Crystal, Symmetry, Method, Remark, Volume [Å³/atom], experiment
Hg3ZnTe4, I-42m, SevenNet-0 (machine-learned potential), -, 34.9, -
NaLiZnTe2, P3m1, PBE0, -, 26.4, -
MnNiV2O7, C2, PET-OMat-S (machine-learned potential), not the ground state, 12.7, -
CoCu8, I4/mmm, MACE-MPA-0 (machine-learned potential), -, 11.9, -
LaNi2SbN, Cmcm, HSE03, -, 16.1, -
silver gallium telluride, P-4m2, LDA, -, 28.8, AgGaTe2 (I-42d): volume 29.51 Å³/atom (diffraction)
BaZn2Bi2, P-3m1, PBEsol, -, 30.1, -
silver gallium sulfide, Pmn2_1, PET-OMat-S (machine-learned potential), -, 22.5, AgGaS2 (I-42d): volume 21.30 Å³/atom (diffraction)
LaIrAuGa2, P4/nmm, PBEsol, -, 19.6, -
CoPdNi2, R3m, EAM (force field), -, 12.2, -
YScN2, I4_1/amd, PET-OMAD-S+D3(BJ) (machine-learned potential), -, 12.5, -
H6SeSBr2, R3m, PBEsol+D3, doubtful: it relaxed to a cell whose proportions differ from the given one's by over 8%, 14.2, -
MoCoGa, F-43m, MACE-MPA-0 (machine-learned potential), -, 15.0, -
HfZrTiNi4P4, Pm, PBEsol, -, 13.8, -
Ca2RuIrO6, C2/m, MACE-MPA-0 (machine-learned potential), -, 11.6, -
Zr3Fe2Cu, P4/mmm, SevenNet-0 (machine-learned potential), -, 16.6, -